Calculations on Cu<sub>2</sub>Cd (space group No. 194) with SCAN yield a DOS within ~0.4 eV of E<sub>F</sub> of 0.336 states/eV per atom.

With optB88-vdW, we obtain for CsCl-type RbBr (remark: without LO-TO splitting) a highest Γ-point phonon frequency of 83 cm-1. Experimentally, RbBr (Fm-3m) has a highest zone-centre phonon of 88 cm⁻¹ (film, far-infrared transmission).

With HSE06, we obtain for matlockite (PbFCl) (space group No. 129) (ε<sub>biax</sub> = -1.5% in the (001) plane) a calculated lowest direct band-gap energy E<sub>dir</sub> of 4.649 eV. As measured, unstrained PbFCl (P4/nmm) has a band gap of 5.2 eV (single crystal, reflection spectroscopy).

With LDA, we obtain for ordered Sn<sub>0.75</sub>Ge<sub>0.25</sub>O<sub>2</sub> (space group No. 65) (remark: doubtful: it includes the strain energy of another functional's geometry) a formation energy per atom of -1.98 eV atom⁻¹.